Calculated properties

crystal, space group, method, remark, result, observed
Li2TlAsBr6, R-3, MACE-MPA-0 (machine-learned potential), -, elastic stiffness c44 5.03 GPa; polycrystalline Poisson's ratio ν (Hill average) 0.281; longitudinal acoustic velocity (polycrystalline average) 2.496 km/s; shear sound speed (polycrystalline) 1.378 km/s; elastic-constant Debye temperature TD 143.4 K, -
Sn5Ge4Si3, P3m1, PET-OMat-S (machine-learned potential), -, elastic stiffness c44 24.67 GPa; polycrystalline Poisson's ratio ν (Hill average) 0.257; empirically estimated Vickers hardness 4.239 GPa; longitudinal acoustic velocity (polycrystalline average) 4.226 km/s; shear sound speed (polycrystalline) 2.418 km/s; elastic-constant Debye temperature TD 263.7 K, -
PdFe4Cr, F-43m, PBEsol, doubtful, elastic stiffness c44 130.2 GPa; maximum local spin moment 2.261 μ_B; polycrystalline Poisson's ratio ν (Hill average) 0.243; longitudinal acoustic velocity (polycrystalline average) 6.155 km/s; shear sound speed (polycrystalline) 3.587 km/s; elastic-constant Debye temperature TD 520.7 K, -
Ag2MgGeS4, I-42m, PET-OMAD-S (machine-learned potential), -, elastic stiffness c44 24.85 GPa; polycrystalline Poisson's ratio ν (Hill average) 0.373; longitudinal acoustic velocity (polycrystalline average) 4.534 km/s; shear sound speed (polycrystalline) 2.038 km/s; elastic-constant Debye temperature TD 245.1 K, -
TaNbRu3Co3, P4mm, PBEsol, -, elastic stiffness c44 184.1 GPa; polycrystalline Poisson's ratio ν (Hill average) 0.293; longitudinal acoustic velocity (polycrystalline average) 6.184 km/s; shear sound speed (polycrystalline) 3.345 km/s; elastic-constant Debye temperature TD 472.9 K, -
LaAgMgCd4, P4/mmm, PET-OMAD-S (machine-learned potential), -, elastic stiffness c44 25.61 GPa; polycrystalline Poisson's ratio ν (Hill average) 0.323; longitudinal acoustic velocity (polycrystalline average) 3.376 km/s; shear sound speed (polycrystalline) 1.727 km/s; elastic-constant Debye temperature TD 198.8 K, -
Bi2Zn2RbCs, P4mm, MACE-MPA-0 (machine-learned potential), -, elastic stiffness c44 6.59 GPa; polycrystalline Poisson's ratio ν (Hill average) 0.276; longitudinal acoustic velocity (polycrystalline average) 2.121 km/s; shear sound speed (polycrystalline) 1.179 km/s; elastic-constant Debye temperature TD 118.0 K, -
EuIrCuZn, R3m, MACE-MPA-0 (machine-learned potential), -, elastic stiffness c44 19.54 GPa; polycrystalline Poisson's ratio ν (Hill average) 0.305; longitudinal acoustic velocity (polycrystalline average) 3.399 km/s; shear sound speed (polycrystalline) 1.799 km/s; elastic-constant Debye temperature TD 218.8 K, -
Zn2TaMg, Fm-3m, HSE12, -, elastic stiffness c44 65.38 GPa; polycrystalline Poisson's ratio ν (Hill average) 0.391, -
Ru2YSiP, I4mm, MACE-MPA-0 (machine-learned potential), -, elastic stiffness c44 64.97 GPa; polycrystalline Poisson's ratio ν (Hill average) 0.266; longitudinal acoustic velocity (polycrystalline average) 5.838 km/s; shear sound speed (polycrystalline) 3.294 km/s; elastic-constant Debye temperature TD 429.6 K, -
MoTiN, P4/nmm, PET-MAD-S 1.6 (machine-learned potential), -, elastic stiffness c44 110.4 GPa; polycrystalline Poisson's ratio ν (Hill average) 0.271; longitudinal acoustic velocity (polycrystalline average) 7.420 km/s; shear sound speed (polycrystalline) 4.160 km/s; elastic-constant Debye temperature TD 606.5 K, -
Zn5CdS4Se2, P3m1, Stillinger-Weber (force field), -, elastic stiffness c44 30.85 GPa; polycrystalline Poisson's ratio ν (Hill average) 0.317; longitudinal acoustic velocity (polycrystalline average) 5.198 km/s; shear sound speed (polycrystalline) 2.693 km/s; elastic-constant Debye temperature TD 322.2 K, -
Mo2TaTi, F-43m, PBEsol, -, elastic stiffness c44 58.22 GPa; direction-averaged ωp 7.736 eV; direction-averaged ρλ 5.094 10⁻¹⁶ Ω m²; polycrystalline Poisson's ratio ν (Hill average) 0.356; longitudinal acoustic velocity (polycrystalline average) 5.288 km/s; shear sound speed (polycrystalline) 2.497 km/s, -
Ga4CuPt, P4/mmm, PET-OMat-S (machine-learned potential), -, elastic stiffness c44 27.79 GPa; polycrystalline Poisson's ratio ν (Hill average) 0.370; longitudinal acoustic velocity (polycrystalline average) 3.679 km/s; shear sound speed (polycrystalline) 1.671 km/s; elastic-constant Debye temperature TD 216.3 K, -
RbK3Na2Sb2, P3m1, MACE-MPA-0 (machine-learned potential), -, elastic stiffness c44 7.32 GPa; polycrystalline Poisson's ratio ν (Hill average) 0.240; longitudinal acoustic velocity (polycrystalline average) 3.064 km/s; shear sound speed (polycrystalline) 1.792 km/s; elastic-constant Debye temperature TD 173.9 K, -
Pd, -, LDA, -, elastic stiffness c44 78.91 GPa; polycrystalline Poisson's ratio ν (Hill average) 0.385; longitudinal acoustic velocity (polycrystalline average) 4.918 km/s; shear sound speed (polycrystalline) 2.128 km/s; elastic-constant Debye temperature TD 295.6 K, "C44 71.37 GPa (single crystal, 293 K, ultrasonic), Poisson's ratio 0.39 (fcc, 298 K, annealed), longitudinal speed of sound 4.68 km/s, transverse speed of sound 1900 m/s (fcc), Debye temperature 275 K (from elastic constants, elastic constants extrapolated to 0 K)"